Computed values

- zinc-blende AlAs (F-43m): AM05 V/N 23.3 Å^3/atom [measured: volume = 22.67 Å³/atom (diffraction)]
- ZrHf2TiSi4 (Pmm2, #25): DFT (PBEsol) V/N 16.6 Å^3/atom
- Ta9Co2S6 (P-62m, #189), -1.5% biaxial strain in the (0001) plane: SevenNet-0 (machine-learned potential) strain energy 1.909 meV/atom, average in-plane stress (σxx + σyy)/2 (tensile > 0) -1.080 GPa
- Ta (Fm-3m): DFT (PBEsol) crystallographic density Dx 16.50 g/cm³, nearest-neighbor distance averaged over all atoms 2.953 angstrom, length of lattice vector a 4.176 angstrom, min. NN distance for Ta 2.953 angstrom [measured: Ta (cubic, Im-3m): density = 16.6 g/cm³]
- Ru3Si2 (P-6m2): WC (remark: doubtful: it includes the strain energy of another functional's geometry) ΔHf -0.13 eV atom⁻¹
- AgCuAu (I4mm): PET-OMAD-S (machine-learned potential) V/N 15.0 Å^3/atom
- Zn2AsBr (R-3m, #166): DFT (PBE) lowest q = 0 optical phonon frequency ν_opt (minus sign if imaginary) -32.73 1/cm
- SnPbGe2 (P-4m2, #115), -1.5% biaxial strain in the (110) plane: DFT (PBEsol) V/N 29.5 Å^3/atom
- Cd3STe2 (Cm, #8): DFT (PBE) calculated band gap 0.22 eV
- AuCuSb (Pmm2, #25): PET-OMAD-S (machine-learned potential) V/N 18.1 Å^3/atom
- In3Al2As5 (Imm2), on the lattice of In3Al2P5: DFT-LDA calculated band gap 0.96 eV
- In8SeS4Te3 (Cmm2, #35): DFT-LDA calculated band gap 0.00 eV
- SnSiGe2 (R-3m, #166), +2.25% biaxial strain in the (0001) plane: MACE-MPA-0 (machine-learned potential) strain energy 8.163 meV/atom, average in-plane stress (σxx + σyy)/2 (tensile > 0) 2.242 GPa
- Cr2PBr2I (Pmm2, #25): rev-vdW-DF2 maximum first-shell P–neighbour separation r_max 2.336 angstrom
- h-scandium mononitride (P63/mmc, #194): HSE06 hybrid DFT calculated band gap 1.47 eV [measured: ScN (Fm-3m): band gap = 0.9 eV]
- trirutile zinc tantalate: PBE0@PBE calculated min. direct gap 5.412 eV [measured: ZnTa2O6 (Pbcn): band gap = 4.36 eV]
- Ba3HfTi2O9 (Pmm2, #25), +1.6% biaxial strain in the (001) plane: DFT (PBE) me* 0.85 m₀
- tantalum monocarbide (P63mc, #186), started as P63mc (form 2): DFT (PBEsol) V/N 13.7 Å^3/atom [measured: TaC (Fm-3m): volume = 11.04 Å³/atom (diffraction)]
- Sn3SSe5, sheet: DFT (PBE) (remark: doubtful) EA 5.28 eV
- MgZnO2 (P3m1, #156), -2% biaxial strain in the (0001) plane: DFT-LDA hole effective mass (harmonic mean over directions) 0.880 m₀, strain energy 6.618 meV/atom, average in-plane stress (σxx + σyy)/2 (tensile > 0) -4.564 GPa
- scandium orthotantalate (C2/c, #15): PET-OMat-S (machine-learned potential) V/N 11.3 Å^3/atom
- Pt3NiGeSi3 (Pm, #6), -2% uniaxial strain along [100]: MACE-MPA-0 (machine-learned potential) V/N 14.8 Å^3/atom
- BaCdSbF (P4/nmm, #129): DFT-LDA calculated band gap 0.15 eV
- Ga2SeS, sheet: DFT (PBEsol) (remark: doubtful) hole effective mass (harmonic mean over directions) 2.877 m₀